Simulation summary

r2SCAN+rVV10+SOC predicts that bismuth substituting for silicon (Bi_Si) (site 2 of 4) in GeSi4C5 in P3m1, trigonal (1/16 substitution) has a substitution energy E_sub of 6.6 eV. optB88-vdW gives WMo3Se6Te2 in Pm, monoclinic a mean atomic volume of 23 Å3/atom. PBE+D3(BJ) gives a sheet of AgF2 in P21/c (2 layers) a mean NN distance of 2.092 Å, a thickness excluding van der Waals radii of 5.204 Å and an average interlayer distance d of 3.469 Å. LDA predicts that a neutral bismuth monovacancy (V_Bi) in bismuth oxytelluride (Bi2O2Te) in I4/mmm, tetragonal (simulation box of 25 atoms) has a density of states within about 0.4 eV of the Fermi energy of 0.327 states/eV per atom. PBEsol predicts that tin substituting for molybdenum (Sn_Mo) (site 3 of 5) in WMo7N8 in Pmm2, orthorhombic (1/14 substitution) has a substitution energy E_sub of 3.8 eV. MACE-MPA-0 (machine-learned potential) predicts that the (11-20) surface plane of silver (Ag) in R-3m, rhombohedral (4.3 Å thick film) has a γ_surf of 0.8 J/m2. In experiments on Ag (Fm-3m), the mean surface energy is 1.14 J/m². r2SCAN+rVV10 predicts that PdAuSn8 in C222, orthorhombic has an E_f of -0.1 eV per atom. PET-OMat-S+D3(BJ) (machine-learned potential) gives CsYCdTe2Se in Cmcm, orthorhombic an E_f of -1.2 eV per atom. HSE06@PBE predicts that the (0001) surface plane of corundum (aluminum oxide) (6.6 Å thick film) has a calculated band gap of 6.6 eV. Measurements on bulk Al2O3 (R-3c) find a band gap of 9.6 eV (XPS valence edge plus core-level electron energy loss onset). r²SCAN predicts that InGaSc2O6 in Cm, monoclinic (remark: doubtful: it includes the strain energy of another functional's geometry) has an E_f of -2.8 eV per atom. HSE06@PBE predicts that a (11-20)-oriented K4SeTe surface in R-3m, rhombohedral (5.6 Å thick film) has a calculated lowest direct bandgap of 2.562 eV. PBEsol gives phosphorus substituting for selenium (P_Se) (6-fold site) in Ba2Bi2O2Se3 in C2/m, monoclinic (1/9 substitution) a cell parameter a of 13.92 Å, a unit-cell parameter b of 4.143 Å, a cell parameter along the c axis of 9.746 Å, an average bond length at the dopant site (2 nearest neighbors) of 2.722 Å and a volume change per atom of -0.942 %.